Calculated properties

HgSiO3 (R-3)
functional: HSE06
cell volume per atom: 11 Å³/atom

Tl₂Pd₃Ba (No. 183)
functional: r²SCAN
cell volume per atom: 23 Å³/atom

BeIrB (No. 129)
functional: r2SCAN+rVV10
cell volume per atom: 10 Å³/atom

hexagonal tungsten carbide (No. 187)
functional: r²SCAN
cell volume per atom: 10 Å³/atom
experimental value: volume 10.38 Å³/atom (300 K, diffraction)

Li2YCu2Si2 (R-3m)
functional: r²SCAN
cell volume per atom: 16 Å³/atom

magnesium thiogallate (MgGa₂S₄) (No. 121)
functional: r2SCAN+rVV10
cell volume per atom: 22 Å³/atom
experimental value: MgGa2S4 (C2/c): volume 20.81 Å³/atom (diffraction)

TcNb₂Ti₂ (No. 12)
functional: PBEsol
cell volume per atom: 16 Å³/atom

PdMgLiGe (No. 216)
functional: r²SCAN
cell volume per atom: 15 Å³/atom

SrIr2As2 (I4/mmm)
functional: PBEsol
cell volume per atom: 20 Å³/atom

HfMgCu₂Se₄ (No. 164)
functional: r²SCAN
cell volume per atom: 21 Å³/atom

Pb₂CaO₃ (No. 139)
functional: r²SCAN
cell volume per atom: 17 Å³/atom

HgCuTlI₄ (No. 82)
functional: HSE06
cell volume per atom: 41 Å³/atom